Crystal, Space group, Case, Method, Electronic permittivity, measured
Mg4Nb2O9, P-3c1, -, PBE0, 3.62, -
alpha-MoZnO4, -, -, DFT-HSE06, 3.25, -
wolframite-type MoMnO4, -, -, RPBE, 8.93, -
Li2B4O7, I41cd, -, revPBE+D3, 2.65, -
LiI, Fm-3m, -, DFT-PBE, 4.12, electronic permittivity = 3.8
cubic double perovskite NbAlSr2O6, -, -, DFT-r2SCAN, 4.24, -
Bi2O2Se, I4/mmm, -, PBE+D3, 12.6, "electronic permittivity = 13.3 (single crystal, in the basal plane, infrared reflectivity fit)"
stibnite Sb2S3, Pnma, on the r2SCAN+rVV10 structure, r2SCAN+rVV10 with independent particles and HSE06's gap, 11.4, "electronic permittivity = 7.2 (orthorhombic, in the basal plane)"
cubic CdF2, -, on the r2SCAN structure, "r2SCAN with spin-orbit coupling, by independent particles and with the shift to HSE06's gap", 2.52, electronic permittivity = 2.4 (fluorite)
herzenbergite (SnS), -, -, DFT (LDA), 19.7, "electronic permittivity = 14 (single crystal, along c, 300 K, oscillator fit to polarised far-infrared reflectivity)"
ZrCa3Si2O9, P21/c, -, PBE+D3, 3.32, -
BaEr2CuO5, Pnma, -, revPBE, 6.22, -